According to MACE-MPA-0 (machine-learned potential), monoclinic ordered Mg$_{0.375}$Zn$_{0.625}$O in Cm has a formation energy of -2.00 eV per atom.

According to PBE, W3MoSi8 in C2/m (-0.75% uniaxial strain along [010]) has a calculated band gap of 0.00 eV.

According to EAM (force field), orthorhombic MoTi in Cmmm (strained +1.12% in shear between [100] and [010]) (remark: doubtful: it relaxed to a cell whose proportions differ from the given one's by over 8%; without LO-TO splitting) has a highest zone-center phonon frequency of 294 cm⁻¹.

At the GFN1-xTB (tight binding) level, trigonal GeBi$_4$Te$_7$ in P$\bar{3}$m1 (+1% (0001) biaxial strain) shows an energy relative to the unstrained cell of 0.873 meV/atom and a mean in-plane stress, positive in tension of 0.462 GPa.

According to SevenNet-0 (machine-learned potential), tetragonal ordered Ga$_{0.5}$Al$_{0.5}$P in P$\bar{4}$m2 (+1.6% axial strain along [100] at fixed cross-section) has an energy relative to the unstrained cell of 2.024 meV/atom and a uniaxial stress, positive in tension of 1.941 GPa.

At the PBE level, HfZrC2 in R-3m (at 10 GPa) shows a volume of 12.3 Å³ per atom.

According to PBEsol, tetragonal SnHfBaSrO$_6$ in P4/mmm (remark: without LO-TO splitting) has a highest zone-center phonon frequency of 788 cm⁻¹.

At the bond-order (force field) level, tetragonal Cd$_3$SeTe$_2$ in I$\bar{4}$m2 shows a volume of 31.7 Å³ per atom.

At the r2SCAN level, orthorhombic RhCrLiO$_4$ in Imma shows a largest spin moment on one atom of 2.760 μB.

At the PBEsol level, rutile-type ZrO2 in P42/mnm (remark: without LO-TO splitting) shows a highest zone-center phonon frequency of 769 cm⁻¹. Experiment gives ZrO2 (monoclinic, P21/c) a highest zone-centre phonon of 753 cm⁻¹ (powder, Raman spectroscopy).

At the GW (G₀W₀@PBE) level, h-BN in P6$_3$/mmc (-2.4% strain applied along the [0001] axis) shows a calculated band gap of 4.79 eV. In experiments on unstrained BN (hexagonal, P63/mmc), the band gap is 6.4 eV (approximate).

At the r2SCAN level, wurtzite MgTe in P6$_3$mc ((0001) in-plane biaxial strain of +2%, no out-of-plane cell relaxation) shows a calculated band gap of 2.92 eV. In the lab, unstrained MgTe (β, wurtzite, P63mc) shows a band gap of 3.49 eV (direct).

At the PBEsol level, tetragonal InZnLu$_6$C$_2$ in P4/mmm shows a lattice constant a of 4.699 Å, a lattice constant c of 9.424 Å, a density of 10.01 g/cm³, a mean distance to the nearest neighbour of 2.545 Å, a shortest distance from In to its first shell of neighbours of 3.323 Å and a longest distance from In to its first shell of neighbours of 3.343 Å.

At the LDA level, delta-HfN shows a bulk modulus of 306 GPa. Experiment gives HfN (Fm-3m) a bulk modulus of 306 GPa (rock salt, from single-crystal elastic constants).

At the Stillinger-Weber (force field) level, trigonal Zn$_5$CdS$_6$ in P3m1 (+3% (0001) biaxial strain) shows a volume of 21.2 Å³ per atom.

At the PBE+U level, tetragonal Co$_2$Tl$_2$O$_3$ in P4$_3$2$_1$2 shows a volume of 16.0 Å³ per atom.

According to PBE, CsCl-type AgLi (remark: doubtful) has a mean Fermi velocity of 9.174 10⁵ m/s.

According to Stillinger-Weber (force field), trigonal ZnCdSeTe in P3m1 (-0.8% strain applied along the [11$\bar{2}$0] axis) (remark: without LO-TO splitting) has a highest zone-center phonon frequency of 298 cm⁻¹.

At the r²SCAN+D3(BJ) level, W4SSe6Te in Cm (remark: doubtful) shows a mean electron effective mass of 0.50 electron masses.

At the PBE+D3(BJ) level, tetragonal LiNaB$_2$O$_4$ in I$\bar{4}$ (-3.6% strain applied along the [110] axis) shows a volume of 7.9 Å³ per atom.

According to PBE+D3(BJ), Sb2AsPF in C2/m (+2% biaxial strain in the (001) plane) has a lattice constant a of 11.11 Å, a lattice constant b of 3.996 Å, a lattice constant c of 11.18 Å, a density of 5.500 g/cm³, a mean distance to the nearest neighbour of 2.378 Å and a shortest distance from As to its first shell of neighbours of 2.482 Å.

According to r2SCAN, monoclinic Al$_2$GaIn$_5$N$_8$ in Cm (-1.2% (001) biaxial strain) has a hole mass (harmonic mean over directions) of 0.386 m_e, an energy relative to the unstrained cell of 3.565 meV/atom and a mean in-plane stress, positive in tension of -3.351 GPa.

At the PBE level, orthorhombic CoSc$_3$C$_4$ in Immm (-1% (001) biaxial strain) shows a longest distance from Co to its first shell of neighbours of 2.057 Å and a strain normal to the (001) plane of 0.555 %.

According to GW (G₀W₀@PBE), trigonal SiO$_2$ in P3$_1$21 (+3.6% (0001) biaxial strain) has a calculated band gap of 8.81 eV. When unstrained SiO2 (quartz, P3121) is measured, the band gap is 9.0 eV (approximate).